Computed values

Q: What does HSE give for La3CuNi (space group Cmcm)?
A: The mean atomic volume is 26.9 Å3/atom.

Task: estimate the vdW-DF3-opt2 result for CaCdAl8O14 (space group C2) (under uniaxial strain of -0.75% in the [010] direction).
Answer: mean atomic volume 12.5 Å3/atom

Q: What does PET-MAD-S 1.6 (machine-learned potential) give for YScAl2N4 (space group P2/m) (biaxial ε∥ = +1.2%, (001) plane)?
A: The mean atomic volume is 10.8 Å3/atom.

As measured, ZnTe (F-43m) has a volume of 28.22 Å³/atom (diffraction).
Task: estimate the PET-OMAD-S (machine-learned potential) result for ZnTe.
Answer: mean atomic volume 28.0 Å3/atom